LAK gives monoclinic Ta2O5 (Cm) (+1.5% shear, axes [001] and [010]) a reciprocal of the direction-averaged inverse hole effective mass of 2.317 m_0.

r²SCAN predicts that trigonal Se (P3_121) (remark: doubtful: it relaxed to a cell whose proportions differ from the given one's by over 8%) has a reciprocal of the direction-averaged inverse hole effective mass of 0.477 m_0, a Hill-averaged shear modulus GH of 7.88 GPa, an aggregate Young's modulus Y (VRH) of 20.02 GPa, an elastic constant C11 of 13.74 GPa and an elastic constant C12 of 5.50 GPa. Measurements on it find a hole mass of 1.4 m_e (trigonal, density-of-states), a shear modulus of 9 GPa, a Young's modulus of 24 GPa, a C11 of 18.6 GPa (trigonal, single crystal, 298 K) and a C12 of 6.6 GPa (at room temperature, on a single crystal).

DFT-LDA predicts that monoclinic YTaO4 (C2/m) (remark: doubtful) has a reciprocal of the direction-averaged inverse hole effective mass of 8.882 m_0.

vdW-DF-C09 gives tetragonal Ba2AlTaO6 (P4/mmm) (under biaxial strain of -2% in the (100) plane) a reciprocal of the direction-averaged inverse hole effective mass of 1.335 m_0.

PBEsol+D3 gives rhombohedral AuBiSSe (R3m) (at p = 3 GPa) a reciprocal of the direction-averaged inverse hole effective mass of 0.532 m_0.

PBE+D3(BJ) gives rhombohedral In2SeS (R3m) a reciprocal of the direction-averaged inverse hole effective mass of 0.211 m_0, a Hill-averaged shear modulus GH of 15.96 GPa, an aggregate Young's modulus Y (VRH) of 40.30 GPa, an elastic constant C11 of 69.56 GPa and an elastic constant C12 of 22.40 GPa.

GGA-PBE gives orthorhombic Ga2Al3P2As3 (Imm2) a reciprocal of the direction-averaged inverse hole effective mass of 0.334 m_0.

GGA-PBE gives Zn2GaAl3O8 (Cm) (+1.5% biaxial strain in the (001) plane, other dimensions held) (remark: doubtful) a reciprocal of the direction-averaged inverse hole effective mass of 1.465 m_0.